Simulation summary

crystal, symmetry, case, functional, remark, mean atomic volume [Å³/atom], measured
ilmenite-type MgGeO3, R-3, -, PET-MAD-S 1.6+D3(BJ) (machine-learned potential), -, 9.6, volume = 9.67 Å³/atom (diffraction)
Se2SiO6, No. 14, -, LDA, -, 12.4, -
MgGePb2N4, No. 42, -, optB88-vdW, -, 16.6, -
AlBN2, No. 156, -, PBEsol, -, 8.2, -
Cd5S3SeTe, No. 44, -, PET-OMat-S+D3(BJ) (machine-learned potential), -, 27.6, -
BaPtP, No. 198, -3% uniaxial strain along [111], PBEsol, -, 22.9, -
PbCdS2O6, No. 6, -0.75% biaxial strain in the (001) plane, PET-OMAD-S (machine-learned potential), -, 13.3, -
K2PdF6, No. 225, -, SevenNet-0+D3(BJ) (machine-learned potential), -, 15.9, K2PdF6 (P-3m1): volume = 14.68 Å³/atom (diffraction)
NaNiO2, No. 63, spins ferromagnetic, PBEsol, -, 9.8, NaNiO2 (C2/m): volume = 9.98 Å³/atom (diffraction)
TaNi2, No. 139, at 5 GPa, EAM (force field), doubtful: it relaxed to a cell whose proportions differ from the given one's by over 8%, 12.3, TaNi2 (I4/mmm) at ambient pressure: volume = 13.11 Å³/atom (diffraction)
Cs2LiSbI6, No. 225, -, PET-OMAD-S (machine-learned potential), -, 40.9, -
Ti8Si5Ge3, No. 8, at 8 GPa, PBE, -, 14.7, -